Calculated properties

Hf₃S₄Se₂ (space group #12)
functional: HSE06
computed smallest valence-to-conduction band separation at the same k-point: 2.21 eV

Fe3CoB2 (space group Fmm2)
functional: r²SCAN
density: 7.63 g/cm^3
energy relative to the most stable decomposition products: 18 meV per atom
cohesive energy (E_coh): 5.42 eV atom⁻¹
N(E_F): 0.50 per eV per atom

manganese titanium oxide MnTi₂O₄ (space group #88)
functional: HSE06
bandgap calculated with the HSE06 hybrid functional: 1.55 eV

As₃O₂PS₄ (space group #11)
functional: r2SCAN+D4
formation energy: -0.63 eV atom⁻¹

thorium ruthenium boride ThRu₃B₂ (space group #191)
functional: r²SCAN
computed energy band gap: 0.00 eV
experimental value: band gap = 0 eV (a metal, no gap)

cesium protactinium sulfide CsPaS₃ (space group #62)
functional: HSE06
computed energy band gap: 2.76 eV

Ba4FeO5 (space group Pmmm)
functional: r2SCAN+U+rVV10
formation energy: -2.61 eV atom⁻¹

strontium aluminum phosphide Sr₃Al₂P₄ (space group #15)
functional: HSE06
computed smallest valence-to-conduction band separation at the same k-point: 1.97 eV
density: 3.27 g/cm^3
energy relative to the most stable decomposition products: -45 meV per atom

silver tin telluride AgSnTe₂ (space group #166)
functional: r²SCAN
computed energy band gap: 0.00 eV

strontium lanthanum iron oxide SrLa₂Fe₂O₇ (space group #107)
functional: r2SCAN+U
volume per atom: 13.0 Å^3/atom

NdMg₃Pt₃In₂ intermetallic (space group #38)
functional: r²SCAN
volume per atom: 20.5 Å^3/atom

VMoC2 (space group P63/mmc)
functional: PBE
formation energy: -0.28 eV atom⁻¹